Computed values

SnGeSi2O8 [C2] (+3.6% biaxial strain in the (001) plane) was studied in MACE-MPA-0 (machine-learned potential), where its volume equals 17.7 Å³ per atom.
Fe6PtPd5 [P4/mmm] (-2.4% uniaxial strain along [100]) was studied in MACE-MPA-0 (machine-learned potential), where its volume equals 13.9 Å³ per atom.
A two-dimensional structure of ZrS2 was studied in HSE06, where its ionization potential equals 6.96 eV.
Within LDA, Sr3CdIrO6 [#167] (-0.8% (0001) biaxial strain) is found to have a net magnetic moment of 0.06 μB per atom.
rhombohedral Sb [#166] (pressure: 1 GPa) was studied in LDA+SOC (remark: doubtful), where its density of states within about 0.2 eV of the Fermi level equals 0.078 states/eV per atom.
Within r²SCAN+D3(BJ), GeS2 [#72] (+2.4% (001) biaxial strain) is found to have a mean electron effective mass of 0.71 electron masses.
Within PBE, Pb2In [#139] is found to have a volume of 31.0 Å³ per atom.
Within MACE-MPA-0 (machine-learned potential), PbCdSn2S4 [#12] (-2.25% (100) biaxial strain) is found to have an energy relative to the unstrained cell of 4.431 meV/atom and a mean in-plane stress, positive in tension of -1.241 GPa.
Within LDA, Ba2CaMoO6 [#87] is found to have a volume of 14.1 Å³ per atom. As measured, Ba2CaMoO6 (Fm-3m) has a volume of 14.71 Å³/atom (diffraction).
Within AM05, PbHfO3 [#62] (remark: doubtful: it includes the strain energy of another functional's geometry) is found to have an energy relative to the Pm-3m structure of -34.76 meV/atom.
Mg4HfSnO8 [#10] was studied in PBEsol, where its volume equals 11.2 Å³ per atom.
Within PBEsol, a two-dimensional structure of ordered Sn0.5Ge0.5Bi2Te4 is found to have a mean electron effective mass of 0.10 electron masses.
Within optB88-vdW, SiO2 [#5] is found to have a volume of 17.0 Å³ per atom. As measured, SiO2 (P3221) has a volume of 12.54 Å³/atom (diffraction).
forsterite (Mg2SiO4) (ε_[100] = +0.8%, uniaxial) was studied in r2SCAN, where its lattice constant a equals 10.24 Å, its lattice constant b equals 5.950 Å, its lattice constant c equals 4.742 Å, its density equals 3.234 g/cm³, its mean distance to the nearest neighbour equals 1.756 Å and its shortest distance from Si to its first shell of neighbours equals 1.617 Å. Measurements on Mg2SiO4 (olivine, Pnma) find a = 4.756, b = 10.198, c = 5.983 Å (single crystal, 300 K, single-crystal X-ray diffraction, on the paper's own axes). Measurements on unstrained Mg2SiO4 (forsterite, Pnma) find a density of 3.224 g/cm³ (single crystal, 298 K).
Ta2O5 [Pbam] was studied in revTPSS (remark: doubtful: it includes the strain energy of another functional's geometry), where its formation energy equals -2.65 eV per atom. Measurements on Ta2O5 (phase not stated) find a formation enthalpy of -2090 kJ/mol (298 K).
ZnSnO3 [#12] was studied in rigid-ion Morse (force field), where its bulk modulus equals 149 GPa.
TaV3N4 [#25] was studied in PBEsol, where its volume equals 9.0 Å³ per atom.
Within PBE, Hg2AsF [#160] is found to have a formation energy of -0.41 eV per atom.
TlVP2Br2 [P-6m2] was studied in PBE+D3(BJ), where its density equals 5.732 g/cm³, its mean distance to the nearest neighbour equals 2.666 Å, its lattice constant a equals 3.698 Å, its lattice constant c equals 11.67 Å and its mean distance from the Tl site to its 6 nearest neighbours equals 3.032 Å.
Within PBE, LiCrC2O6 [#155] is found to have a formation energy of -1.61 eV per atom.
Within PBEsol, ordered Sn0.375Si0.625 [#215] is found to have a lattice constant a of 5.849 Å, a density of 4.122 g/cm³, a mean distance to the nearest neighbour of 2.468 Å, a shortest distance from Si to its first shell of neighbours of 2.400 Å and a longest distance from Si to its first shell of neighbours of 2.580 Å.
Within PET-MAD-S 1.6 (machine-learned potential), Li2BiNbO6 [R3] (remark: without LO-TO splitting) is found to have a highest zone-center phonon frequency of 788 cm⁻¹.
tridymite-type AlPO4 [#186] (-1.2% (0001) biaxial strain) was studied in PBE (remark: doubtful), where its hole mass (harmonic mean over directions) equals 1.671 m_e.
HfZrSe4 [P-3m1] (+1.5% biaxial strain in the (0001) plane) was studied in PET-OMat-S+D3(BJ) (machine-learned potential), where its lowest optical phonon at the zone centre (negative if imaginary) equals 28.43 cm⁻¹.
Within optB86b-vdW, Li2MgZrO4 [#119] (ε_[001] = -0.8%, uniaxial) is found to have a computed smallest direct gap of 3.284 eV.
Within SCAN, CrN [#139] is found to have a largest spin moment on one atom of 2.552 μB. Measurements on CrN (phase not stated) find an ordered moment of 2.36 μB (for Cr, 4.2 K, low-temperature distorted phase, neutron diffraction).
rock-salt HgTe [#225] was studied in MACE-MPA-0 (machine-learned potential), where its bulk modulus equals 45 GPa. In experiments on HgTe (F-43m), the bulk modulus is 42.3 GPa.
Within HSE06, 3C-SiC [#216] is found to have a computed smallest direct gap of 5.829 eV. Measurements on it find a smallest direct gap of 6.0 eV (cubic, 300 K).
Lu [P63/mmc] was studied in PBE, where its density of states within about 0.2 eV of the Fermi level equals 1.753 states/eV per atom.
Within MACE-MPA-0 (machine-learned potential), CrAlB3 [#8] (-3% (001) biaxial strain) is found to have an energy relative to the unstrained cell of 25.99 meV/atom and a mean in-plane stress, positive in tension of -16.37 GPa.
Within PET-OMAD-S (machine-learned potential), Ca2CdSnS4 [P4/mmm] is found to have a volume of 22.0 Å³ per atom.
Within RPBE, InAl3O6 [Cm] (remark: doubtful: it includes the strain energy of another functional's geometry) is found to have a formation energy of -2.28 eV per atom.